PBE0 gives lutetium sesquioxide (Lu2O3) [C2/m, No. 12] (remark: without LO-TO splitting) a highest optical phonon frequency at Γ of 637 1/cm. Experiment gives Lu2O3 (Ia-3) a highest zone-centre phonon of 612 cm⁻¹ (Raman). r2SCAN+U predicts that monoclinic wolframite-type cupric tungstate (remark: without LO-TO splitting) has a highest optical phonon frequency at Γ of 923 1/cm. As measured, CuWO4 (P-1) has a highest zone-centre phonon of 906 cm⁻¹ (single crystal, Raman scattering). r2SCAN+U predicts that InWO4 [Cmmm, No. 65] (remark: without LO-TO splitting) has a highest optical phonon frequency at Γ of 824 1/cm. r2SCAN+rVV10 gives Na2SnGeI3Br3 [R3, No. 146] (remark: without LO-TO splitting) a highest optical phonon frequency at Γ of 168 1/cm.